Computed values

Formula  Space group  experimental value  Functional  Remark  Result
demicheleite-(I) (BiSI)  Pnma  band gap 1.59 eV  HSE06  it relaxed far from the starting structure  calculated energy gap 2.6 eV
MgTe2O5  Pbcn, No. 60  volume 14.44 Å³/atom (295 K, diffraction)  r2SCAN0  -  V/N 14 Å3/atom
L12 Rh3Ti  -  -  OFR2  -  E_f -0.6 eV atom⁻¹
ScRh3  Pm-3m  a = 3.898 Å (ordered Cu3Au type)  BEEF-vdW  -  cell length a 3.945 Å
L21 SnHfRu2  -  -  r2SCAN  -  calculated energy gap 0.0 eV
calcium tantalum oxynitride  Pmc2_1, No. 26  -  r2SCAN  -  V/N 12 Å3/atom
Rb4Ge(P2Se6)2  Pca21  -  r2SCANh  -  E_f -0.7 eV atom⁻¹
perovskite rubidium cobalt trifluoride  -  highest zone-centre phonon 372.6 cm⁻¹ (infrared reflectivity fit)  rVV10  without LO-TO splitting  highest optical phonon frequency at Γ 374 cm^-1